1. Ga₃In₂As₅ in No. 5: DFT-PBEsol (remark: without LO-TO splitting) highest Γ-point phonon frequency 261 cm⁻¹; vs observed: In0.4Ga0.6As (alloy, F-43m): highest zone-centre phonon 260 cm⁻¹ (far-infrared reflectivity)
2. 2H-silicon carbide(101̄0) slab, H-capped slab of thickness 16.1 Å: HSE06@PBE computed minimum direct band gap 3.895 eV; vs observed: bulk SiC (3C, F-43m): smallest direct gap 6.0 eV (298 K)
3. TiZrSrBaO₆ in No. 84, vanadium substituting for zirconium, 1 out of 4: DFT (LDA) net spin magnetization integrated over the cell 1 μ_B, maximum local spin moment 0.777 μ_B
4. Ga₄TeSe₃ in No. 156: PBE+D3(BJ) a-axis length 3.856 angstrom, lattice constant c 16.08 angstrom
5. chalcopyrite AgInSe2 in I-42d, (110) surface, 6.6 Å film: PBE+D3(BJ) (remark: doubtful: it includes the strain energy of another functional's geometry) γ_surf 0.45 J m-2
6. Pb₃S₂Se(112̄0) slab in No. 164, thickness t = 6.3 Å: DFT-PBE workfunction 4.19 eV
7. Pb₂GaHg₂Pt in No. 166, point defect Ag_Pt, 1 out of 4: DFT-PBE average DOS within approximately ±0.4 eV of the Fermi level 0.378 states/eV per atom
8. Tl₂SnCl₆ (thallium hexachlorostannate) in No. 139: DFT-r2SCAN average volume per atom 28.0 Å³/atom; vs observed: Tl2SnCl6 (Fm-3m): volume 27.53 Å³/atom (diffraction)
9. Ag3O4 in P21/c, (010) surface, 9.2 Å film: DFT-PBE workfunction 6.07 eV
10. HfS₂ (hafnium disulfide) in No. 122, (110) slab, thickness t = 5.8 Å: DFT-r2SCAN (remark: doubtful: the cells may differ in a second way, such as a distortion that only some of them made, so their differences needn't come from the stated change) E_vac − E_CBM 4.59 eV
11. CuMgO₂ in No. 141, neutral point defect Vac_Cu, 32-atom simulation cell, with respect to the elemental phases: DFT-PBE (remark: doubtful: it includes the strain energy of another functional's geometry) formation enthalpy 0.32 eV
12. K₂PdCl₄ (potassium tetrachloropalladate(II)) in No. 123: DFT-PBEsol static dielectric constant ε_0 5.2
13. Ti₂HfN₃(110) slab in No. 139, thickness t = 8.7 Å: DFT-r2SCAN (remark: doubtful: it includes the strain energy of another functional's geometry) γ_surf 1.56 J m-2
14. Zn₂CdTe₃(112̄0) slab in No. 156, thickness t = 8.9 Å: HSE06@PBE computed minimum direct band gap 2.291 eV
15. La3CuGeSe7 in P63, Sb substituting for Se (site 1 of 3), 1 in 14: DFT-PBEsol computed largest gap near E_F 0.876 eV, computed ε(lowest unoccupied) − ε(highest occupied) 0.000 eV; vs observed: undoped La3CuGeSe7 (hexagonal, P63): band gap 2.0 eV (approximate value)
16. AgCo in No. 129: PET-OMat-S (machine-learned potential) Hill shear modulus 38.83 GPa, E_VRH 104.7 GPa, c11 169.8 GPa, c12 72.44 GPa, c13 103.8 GPa, c33 139.0 GPa
17. Hf4Se4Te3S in P3m1: DFT (LDA) computed energy band gap 0.00 eV
18. InLiRbCsCl₆ in No. 216: DFT-PBEsol elastic-constant Debye temperature T_D 217.3 K
19. Sn3GeO8 in Immm, neutral Sn vacancy (site 1 of 2), 24-atom cell, from the pure elements: DFT-r2SCAN (remark: doubtful: it includes the strain energy of another functional's geometry) formation enthalpy 12.73 eV
20. Hf₂CSi(100) slab in No. 44, thickness t = 7.7 Å: DFT-r2SCAN workfunction 3.81 eV
21. YNaAsBr(112̄0) slab in No. 160, thickness t = 16.5 Å: DFT (LDA) ionization potential (IP) 4.42 eV
22. chalcopyrite magnesium germanium arsenide(110) slab, thickness t = 6.3 Å: DFT (LDA) γ_surf 0.77 J m-2
23. PtSn₂Se₆ in No. 148: PBE+D3(BJ) formation energy per atom -0.40 eV/atom
24. La2WO6 in R-3, (11-20) surface, 12.8 Å film: DFT-PBE γ_surf 0.60 J m-2
25. Sb4S3Se3 in Pmc21, sheet, 1 layer: HSE06@PBE (remark: doubtful) ionization potential (IP) 5.82 eV
26. Mn in Fm-3m, (110) surface, 13.5 Å film: DFT (LDA) (remark: doubtful) workfunction 4.66 eV; vs observed: Mn (bcc): work function 4.1 eV
27. AlGaP₂(112̄0) slab in No. 156, thickness t = 5.7 Å: PBE+D3(BJ) E_vac − E_CBM 4.54 eV
28. Ru₂LaSi₂(101) slab in No. 139, thickness t = 11.7 Å: SevenNet-l3i5 (machine-learned potential) γ_surf 1.91 J m-2
29. rhombohedral antimony(112̄0) slab in No. 166, thickness t = 10.9 Å: DFT-PBE mean nearest-neighbor separation 2.850 angstrom, film thickness t from the outermost nuclear positions 8.443 angstrom, minimum distance between any two atoms 2.768 angstrom
30. Nb₂AsP in No. 25: PET-OMAD-S (machine-learned potential) Hill shear modulus 83.85 GPa, E_VRH 215.4 GPa, isotropic Poisson ratio (VRH) 0.284, isotropic aggregate V_P 6.138 km/s, speed of sound (shear waves, polycrystal) 3.369 km/s, elastic-constant Debye temperature T_D 440.2 K
31. MgCd, (110) film, about 8 Å thick, with Sc for the outermost Cd: DFT-PBE mean nearest-neighbor separation 3.000 angstrom, vertical distance between the top and bottom atoms 6.361 angstrom, shortest interatomic distance between a substituted site and the remainder of the film 3.003 angstrom
32. FeCo2Pt3 in C2/m: WC (remark: doubtful: it includes the strain energy of another functional's geometry) formation energy per atom -0.12 eV/atom